Simulation summary

compound; symmetry; system; method; remark; result; observed
Na2Pd3; C2/m; -; PBEsol+DMFT; -; "highest long-lived on-site d-electron moment in the paramagnetic (PM) phase 0.043 μB; maximum equal-time d-shell moment 0.567 μB; quasiparticle mass enhancement 1.062"; -
Ti2MoSi; Ama2; -; GGA-PBEsol; -; formation energy per atom -0.53 eV/atom; -
wurtzite InN; P63mc; -; vdW-DF2; -; volume per atom 17.1 Å³/atom; volume 15.39 Å³/atom (diffraction)
NiC2N2SeS; Cm; +3% strain along the [010] axis, no transverse cell relaxation; LDA; -; net spin moment 0.29 μB/atom; -
CuNi2Sn; P4/mmm; -; vdW-DF2; doubtful: the cell and its end members may not have kept one structure; ΔE_mix vs. Pm-3m Ni3Sn and Pm-3m Cu3Sn 0.761 meV per atom; -
AlZn3GaSe6; R3m; -; PET-OMAD-S+D3(BJ) (machine-learned potential); -; bulk modulus K 63 GPa; -
AgLi2AsS4; I-42m; -; GGA-PBEsol; -; static dielectric constant ε0 8.6; -
W3PN2; R32; -; HSE06; doubtful: it includes the strain energy of another functional's geometry; ΔE_mix vs. P-6m2 WN and P-6m2 WP 278.9 meV per atom; -